Calculated properties

PBE gives the (100) surface of Fe2CoNi3 in C2 (4.1 Å film) an average DOS within approximately ±0.2 eV of the Fermi level of 1.107 states/eV per atom, a spin polarization near E_F of -69.52 % and a highest spin magnetic moment among all atomic sites of 2.837 μB. PBE gives a neutral silver monovacancy (V_Ag) in rock-salt AgCl in Fm-3m (32-atom supercell) an average outward relaxation of the first-neighbor shell around the defect of 0.118 Å and a maximum atomic displacement in the host lattice of 0.118 Å. PBE+D3(BJ) predicts that a sheet of beta-InSe in P63/mmc (3 layers) has a mean NN distance of 2.655 Å, a geometric thickness (center to center of the outermost atoms) of 22.13 Å and an average spacing between adjacent layers of 8.376 Å. PBE gives SrHfZn2Cd2Sb4 in P2/m (remark: doubtful: it includes the strain energy of another functional's geometry) a formation energy from the elements of -0.19 eV/atom. PBE predicts that a neutral interstitial hydrogen atom (H_i) in orthorhombic PbAl2S4 in Cccm (28-atom supercell) has a total magnetic moment per cell of 1 μB and a highest spin magnetic moment among all atomic sites of 0.158 μB. LDA predicts that zinc-blende SiGe in F-43m has a highest phonon frequency at q = 0 for the cell used in the calculation of 416.4 cm-1. r²SCAN gives Cd substituting for In (4-fold site) in In2GaAlO6 in Cm (1 in 6) a total magnetic moment per cell of 1 μB and a highest spin magnetic moment among all atomic sites of 0.171 μB. r²SCAN gives hexagonal TaMnFe4 in P63mc an average DOS within approximately ±0.4 eV of the Fermi level of 0.463 states/eV per atom, a spin polarization near E_F of -0.26 % and a highest spin magnetic moment among all atomic sites of 3.572 μB. PET-MAD-S 1.6 (machine-learned potential) predicts that In5GaAl2Sb8 in Imm2 has a shear modulus (VRH average) of 22.03 GPa, a Hill-averaged Young's modulus of 56.79 GPa, a highest phonon frequency at q = 0 for the cell used in the calculation of 298.9 cm-1, a mixing enthalpy with respect to Amm2 Ga3AlSb4 and Amm2 In3AlSb4 of 5.092 meV/atom, an isotropic Poisson ratio (VRH) of 0.289 and a hardness (Vickers, empirical estimate) of 3.327 GPa. r2SCAN+D3(BJ) predicts that a 2D form of 1T'-TaTe2 (layer count 2) has a computed band gap of 0.00 eV. Experiment gives bulk TaTe2 (C2/m) a band gap of 0 eV (metallic, no gap). r²SCAN predicts that the (11-20) rhombohedral RbLaO2 surface in R-3m (7.5 Å thin film) has a CBM depth below vacuum of 0.74 eV. r²SCAN predicts that a neutral interstitial oxygen atom (O_i) in trigonal Ge2InSbTe5 in P3m1 (36-atom supercell, referenced to the pure elements) (remark: doubtful: it includes the strain energy of another functional's geometry) has an E_f of -1.16 eV.